We ran HSE06@PBE on orthorhombic La<sub>4</sub>O<sub>2</sub>Se<sub>3</sub>S (Pmc2<sub>1</sub>) and found that its calculated band gap is 2.83 eV.
When monoclinic KAgSb<sub>2</sub>S<sub>4</sub> (100) (C2) (t<sub>film</sub> = 13.6 Å) is calculated with r2SCANh, the calculated band gap is 2.28 eV.
When a 2D form of 1T-HfSe<sub>2</sub> (P-3m1) (2L) is calculated with PBE0@PBE, the calculated band gap is 1.86 eV. When bulk HfSe2 (1T octahedral layered, P-3m1) is measured, the band gap is 1.13 eV.
When the (001) surface of Pb3S2Se (Immm) (12.7 Å film) is calculated with HSE, the calculated band gap is 1.50 eV.
We ran GGA-PBE on triclinic TeSe<sub>2</sub> (P1) (remark: doubtful: it relaxed to a cell whose proportions differ from the given one's by over 8%) and found that its calculated band gap is 0.61 eV.
We ran DFT-LDA on the (110) surface of orthorhombic tridymite (SiO2) (C2221) (13.1 Å film) and found that its calculated band gap is 1.75 eV. In experiments on bulk SiO2 (phase not stated), the band gap is 9.0 eV (300 K).
We ran DFT-LDA on a 2D form of CdI2-type MnI<sub>2</sub> (1 ML) (remark: not the ground state) and found that its calculated band gap is 0.75 eV. Measurements on MnI2 (P-3m1) find a band gap of 4.4 eV (film, 1 layer, scanning tunnelling microscopy and spectroscopy).
We ran GGA-PBE on trigonal Sc<sub>2</sub>CS (P3m1) and found that its calculated band gap is 1.26 eV.
We ran GGA-PBEsol on orthorhombic GeSi<sub>2</sub>O<sub>6</sub> (C222) and found that its calculated band gap is 4.59 eV.
When a (10-10) film of K2RhF6 (about 10 Å thick, with Cs for the outermost K) is calculated with GGA-PBEsol, the calculated band gap is 0.00 eV.
When cubic AlAs (110) (t<sub>film</sub> = 14.1 Å) is calculated with HSE, the calculated band gap is 1.48 eV. Experimentally, bulk AlAs (zincblende, F-43m) has a band gap of 2.15 eV (300 K, indirect).
When rutile SnO<sub>2</sub> (110) (P4<sub>2</sub>/mnm) (t<sub>film</sub> = 16.8 Å) is calculated with DFT-LDA, the calculated band gap is 0.68 eV. Experimentally, bulk SnO2 (tetragonal, P42/mnm) has a band gap of 3.6 eV.